SevenNet-0 (machine-learned potential) gives monoclinic As1 Nb2 O8 P1 in Pc, #7 a mean atomic volume of 14.1 Å³/atom.

r²SCAN predicts that orthorhombic ordered In₀.₇₅Ga₀.₂₅Te₀.₇₅Se₀.₂₅ in Immm, #71 has a mean atomic volume of 27.9 Å³/atom.

DFT-LDA predicts that monoclinic ordered SnGe₀.₅Si₀.₅CN₄ in Pm, #6 has a mean atomic volume of 10.7 Å³/atom.

r²SCAN predicts that monoclinic Ge2 O6 Sn1 in C2/c, #15 has a mean atomic volume of 13.3 Å³/atom.

GGA-PBEsol predicts that tetragonal PdS (palladium sulfide) in P4₂/mmc, #131 has a mean atomic volume of 18.4 Å³/atom. Experimentally, PdS (P42/m) has a volume of 17.08 Å³/atom (diffraction).

MEAM (force field) gives monoclinic Co1 Pt1 in P2/m, #10 a mean atomic volume of 13.5 Å³/atom. Measurements on Co1 Pt1 (P4/mmm) find a volume of 13.34 Å³/atom (diffraction).

PET-OMAD-S (machine-learned potential) gives rock-salt LaS in Fm-3m a mean atomic volume of 24.7 Å³/atom. Experimentally, LaS (Fm-3m) has a volume of 25.08 Å³/atom (diffraction).

PET-MAD-S 1.6 (machine-learned potential) predicts that tetragonal CsSnI₃ (cesium tin iodide) in P4/mbm, #127 has a mean atomic volume of 47.4 Å³/atom. Experimentally, CsSnI3 (Pnma) has a volume of 43.59 Å³/atom (300 K, diffraction).